Simulation summary

compound & space group & case & method & remark & result & experimental value \\
\hline
Co4GeSi3 & R3 & neutral Ge vacancy, 32-atom cell & DFT-LDA & doubtful: the moment doesn't fit the electron count, so bands are partly filled on this k-mesh & calculated gap between the highest occupied and lowest unoccupied levels 0.000 eV & - \\
InGa2P2As & Cm, No. 8 & - & GGA-PBEsol & - & m_h* (harmonic average over directions) 0.136 m0; arithmetic mean of the Voigt and Reuss shear moduli 41.81 GPa; VRH Young's modulus 105.3 GPa; Hill-averaged Poisson ratio 0.260; Vickers hardness (empirical model) 6.313 GPa & - \\
C14 CaMg2 & - & Zr at the Ca position, 1/12 substitution & GGA-PBE & - & density of states within about 0.4 eV of the Fermi energy 0.716 states/eV per atom & - \\
(110) AlInGaPSb2 surface & C2221, No. 20 & 17.2 Å thick & PBE0@PBE & - & calculated energy band gap 1.9 eV & - \\
LiCuS & P42/mmc, No. 131 & - & GGA-PBEsol & without LO-TO splitting & ω_max(Γ) 485 cm⁻¹ & - \\
HT-LiCoO2 & - & neutral Co vacancy defect, 28-atom supercell, referenced to the pure elements & WC & doubtful: it includes the strain energy of another functional's geometry & formation enthalpy 2.5 eV & - \\
ordered Ga0.5Al1.5BN3 & Cm, No. 8 & neutral Al vacancy defect (site 2 of 3), 36-atom supercell, referenced to the pure elements & PW91 & doubtful: it includes the strain energy of another functional's geometry & formation enthalpy 7.6 eV & - \\
Pd2GaSb & Pmn21 & - & r²SCAN & - & density of states within about 0.2 eV of the Fermi energy 0.241 states/eV per atom & - \\
ordered TiSe0.5S0.5 & Pmm2, No. 25 & Br at the S position, +1.2% in-plane biaxial strain, (010)-oriented (hexagonal parent {11-20}), doping level 1 in 8 & GGA-PBE & - & density of states within about 0.4 eV of the Fermi energy 0.351 states/eV per atom & - \\
ordered W0.25Mo0.75Te0.75S0.5Se0.75 & Pm, No. 6 & - & GW (G0W0@PBE) & - & calculated energy band gap 1.1 eV & - \\
(010) ordered Ge0.5Si0.5O2 surface & Cmmm, No. 65 & 9.2 Å thick & rigid-ion Morse (force field) & - & surface energy γ 2.0 J/m² & - \\
W3GeSi5 & Cm, No. 8 & As at the Si position (site 1 of 5), 1/15 substitution & GGA-PBE & doubtful: it includes the strain energy of another functional's geometry & substitution energy E_sub 1.2 eV & - \\
nevskite (BiSe) & P-3m1, No. 164 & neutral Se vacancy defect (site 1 of 3), Bi-rich environment, 36 atoms per supercell & SevenNet-0+D3(BJ) (machine-learned potential) & - & formation enthalpy 1.0 eV & - \\
ordered K0.5Rb1.5FCl & Pm, No. 6 & - & GGA-PBE & doubtful & m_h* (harmonic average over directions) 6.529 m0 & - \\
ordered Mg0.5Zn0.5H2SeO5 & P-1, No. 2 & - & GGA-PBE & - & Zn–neighbour distance averaged over the 6 closest atoms 2.144 Å & - \\
CoNiAl2 & P4/mmm, No. 123 & - & GGA-PBE & - & density of states within about 0.2 eV of the Fermi energy 0.458 states/eV per atom; Fermi-surface average of v_F 4.918 10⁵ m/s; spin polarization near the Fermi level 21.20 %; max. atomic spin moment m_s 0.533 μB & - \\
CdO & Fm-3m & neutral H interstitial, 32-atom cell, Cd-rich & GGA-PBE & doubtful & formation enthalpy 0.2 eV & - \\
Hf3S4Se2 & C2/m, No. 12 & - & r²SCAN+D3(BJ) & - & calculated energy band gap 1.1 eV & - \\
CuAu-I ordered In0.5Ga0.5As & - & Pb at the Ga position, 1/8 substitution & PET-OMat-S (machine-learned potential) & - & substitution energy E_sub 1.1 eV & - \\
(110) rock-salt InN surface & Fm-3m, No. 225 & 10.0 Å thick & DFT-LDA & - & calculated energy band gap 0.0 eV & bulk InN (P63mc): band gap = 0.7 eV (photoluminescence) \\
ScInGa2O6 & P-3m1, No. 164 & Pb at the Ga position, 1/6 substitution & GGA-PBEsol & - & substitution energy E_sub 3.9 eV & - \\
ordered Sn0.25Si0.25Ge0.5 & P3m1, No. 156 & neutral Ge vacancy defect (next to 3 Ge and 1 Sn), simulation box of 36 atoms & r²SCAN & - & density of states within about 0.4 eV of the Fermi energy 0.158 states/eV per atom & - \\
NiAs-type CrSb & P63/mmc & (10-10) surface, 6.7 Å film & AM05 & - & calculated energy band gap 0.0 eV & bulk CrSb (P63/mmc): band gap = 0 eV (a metal, no gap) \\
WMoIrCo5 & Amm2, No. 38 & - & r²SCAN & - & calculated energy band gap 0.0 eV & - \\
Ni3Ag3Al2 & Pmm2, No. 25 & - & GGA-PBE & - & unit cell dimension a 4.344 Å; lattice constant b 5.521 Å; c 4.735 Å & - \\
ordered Ga0.5Al0.5As0.5Sb0.5 & P3m1, No. 156 & neutral Ga-on-Al antisite defect, 36-atom supercell, referenced to the pure elements & GGA-PBEsol & - & formation enthalpy 0.2 eV & - \\
SnGeSi4O12 & C2, No. 5 & - & GGA-PBEsol & - & calculated energy band gap 3.7 eV & - \\
(100) MoP2 surface & C2/m, No. 12 & 11.2 Å thick & DFT-LDA & doubtful: it includes the strain energy of another functional's geometry & surface energy γ 1.9 J/m² & - \\
ordered CsYCdTe2.5Se0.5 & Amm2, No. 38 & - & GGA-PBE & - & average volume per atom 38 Å^3/atom & - \\
CoAg & - & (11-20) film, approximately 8 Å thick & RPBE & - & work function φ 4.0 eV & - \\
(010) AuAlC2N4 surface & C2/m, No. 12 & 4.8 Å thick & GGA-PBE & - & calculated direct band gap 2.585 eV & - \\
hexagonal Mg2Ni & P6222, No. 180 & - & MACE-MPA-0 (machine-learned potential) & - & average volume per atom 17 Å^3/atom & volume = 17.17 Å³/atom (diffraction) \\